First-principles data

Hf2TaC3 (P-3m1) | PET-OMAD-S (machine-learned potential) (remark: without LO-TO splitting) | highest-frequency Γ mode without LO–TO splitting: 658 1/cm
CuTaW$_{2}$ (F$\bar{4}$3m) | PET-OMAD-S (machine-learned potential) (remark: without LO-TO splitting) | highest-frequency Γ mode without LO–TO splitting: 190 1/cm
HfMoN$_{2}$ (P$\bar{6}$m2), constrained to the HfNbN$_{2}$ lattice | PBEsol (remark: without LO-TO splitting) | highest-frequency Γ mode without LO–TO splitting: 524 1/cm
MoNZr (P3m1) | MACE-MPA-0 (machine-learned potential) (remark: without LO-TO splitting) | highest-frequency Γ mode without LO–TO splitting: 367 1/cm
As$_{3}$GaIn$_{2}$ (P$\bar{3}$m1) | PBEsol (remark: without LO-TO splitting) | highest-frequency Γ mode without LO–TO splitting: 148 1/cm
Zr2TaHfN4 (P-6m2) | PBEsol (remark: without LO-TO splitting) | highest-frequency Γ mode without LO–TO splitting: 663 1/cm
Al$_{2}$TiW (P4/mmm) | PBE (remark: without LO-TO splitting) | highest-frequency Γ mode without LO–TO splitting: 306 1/cm
AlNbPtRu (P4mm) | PET-MAD-S 1.6 (machine-learned potential) (remark: without LO-TO splitting) | highest-frequency Γ mode without LO–TO splitting: 333 1/cm
AlAs$_{2}$In$_{2}$P (I$\bar{4}$m2) | SevenNet-0 (machine-learned potential) (remark: without LO-TO splitting) | highest-frequency Γ mode without LO–TO splitting: 332 1/cm
Al$_{3}$NiRhRu (P4mm) | PET-OMAD-S (machine-learned potential) (remark: without LO-TO splitting) | highest-frequency Γ mode without LO–TO splitting: 375 1/cm
γ-AlTi (P4/mmm), -3% equibiaxial strain in (001) | PBEsol (remark: without LO-TO splitting) | highest-frequency Γ mode without LO–TO splitting: 313 1/cm
cubic Li$_{2}$S | PBEsol (remark: without LO-TO splitting) | highest-frequency Γ mode without LO–TO splitting: 388 1/cm [observed: highest zone-centre phonon = 373 cm⁻¹ (powder, Raman spectroscopy)]